Benchmark for Rb2SrCr2O8 (R-3m)

Lattice constant a
- measured: 5.745 Å (298 K, powder X-ray diffraction)
- calculated, HSE06: 5.779 Å

Lattice constant c
- measured: 21.854 Å (298 K, powder X-ray diffraction)
- calculated, HSE06: 22.01 Å